Computed values

crystal & space group & case & method & remark & theoretical band gap [eV] & experiment \\
\hline
Sn4STe3 & R-3m & - & DFT (r2SCAN) & - & 0.00 & - \\
Mg3Hf3NiPd5 & Cmm2 & at 8 GPa & DFT-PBEsol & - & 0.00 & - \\
monoclinic LiNa5O6 & Cm & - & HISS & - & 5.36 & - \\
trigonal ZnHgSSe & P3m1 & +3% biaxial strain parallel to (0001), zero out-of-plane strain & DFT-PBEsol & - & 0.00 & - \\
triclinic AlBr2I & P-1 & at p = 2 GPa & rVV10 & - & 3.17 & - \\
tetragonal Zn2CdS2Se & I-4m2 & - & hybrid DFT (HSE06) & - & 2.45 & - \\
Ba3OS2 & P-3m1 & - & DD-RSH-CAM & - & 3.74 & - \\
tetragonal CoGdSi & P4/nmm & - & PBEsol+DMFT & 4f levels left out & 0.00 & - \\
rhombohedral Zn2Cd3S4Se & R3m & -0.5% strain applied along the [11-20] axis & hybrid DFT (HSE06) & - & 1.71 & - \\
Bi2Ti4O11 & C2/m & -0.5% uniaxial strain along [010] & rVV10 & - & 2.17 & unstrained Bi2Ti4O11 (monoclinic, C2/c): optical gap = 3.24 eV (powder, UV-Vis diffuse reflectance) \\
orthorhombic AlGaAs2 & Pmm2 & same cell size and shape as GaAlP2 & mBJ & - & 1.83 & - \\
tetragonal MgC2 & P42/mnm & - & hybrid DFT (HSE06) & - & 3.73 & - \\
AlSb & F-43m & -2% biaxial strain in the (111) plane & hybrid DFT (HSE06) & - & 1.59 & unstrained AlSb (zincblende, F-43m): band gap = 1.62 eV \\
rhombohedral In4ZnCdO8 & R3m & - & DFT (r2SCAN) & - & 0.98 & - \\
tetragonal RuVMo4 & P4/mmm & same cell size and shape as Nb4VRu & HSE12s & - & 0.00 & - \\
cubic TiZrBa2O6 & Fm-3m & - & hybrid DFT (HSE06) & - & 3.87 & TiZrBa2O6 (alloy, Pm-3m): band gap = 3.3 eV (diffuse reflectance) \\
rhombohedral GaRbC2O6 & R-3 & - & DD-r2SCANH & - & 8.52 & - \\
trigonal Ta2SrBa3O9 & P-3m1 & +2% (0001) biaxial strain & vdW-DF-cx & - & 3.16 & - \\
monoclinic Ge2STe & Cm & +1% (100) biaxial strain & B3PW91 & - & 1.29 & - \\
triclinic HgCuNaGeSSe3 & P1 & - & DFT (LDA) & doubtful: the gap is so narrow that the bands may be crossed or inverted & 0.03 & - \\
monoclinic Sc7YSr4O16 & Pm & at p = 2 GPa & B1WC & - & 4.95 & - \\
rhombohedral Sr2NBr & R3m & same cell size and shape as Ca2NBr & hybrid DFT (HSE06) & - & 2.81 & - \\
B1 BaO & - & at p = 2 GPa & DFT-PBEsol & - & 1.74 & BaO (Fm-3m) at ambient pressure: band gap = 4.2 eV (single crystal) \\
orthorhombic Mg3CdSeTe3 & Amm2 & - & HSE03 & - & 2.01 & - \\
rhombohedral Ag3NO3Se & R3c & - & DFT (r2SCAN) & - & 0.94 & - \\
monoclinic Zn2Mg2S3Se & Pm & -1.6% strain applied along the [010] axis & hybrid DFT (HSE06) & - & 3.33 & - \\
BaBi2S4 & R-3m & - & vdW-DF3-opt1 & - & 0.78 & - \\
tetragonal ZnMg2O3 & P4/nmm & - & vdW-DF2 & - & 2.04 & - \\
B33 HfPt & Cmcm & - & HISS & - & 0.00 & - \\
rhombohedral InBi3Se3Te3 & R3m & - & optPBE-vdW & - & 0.42 & - \\
Pb2TaO4 & I4/mmm & at 2 GPa & hybrid DFT (HSE06) & - & 0.00 & - \\
Cu4MnSe4 & I-42m & - & hybrid DFT (HSE06) & - & 0.00 & - \\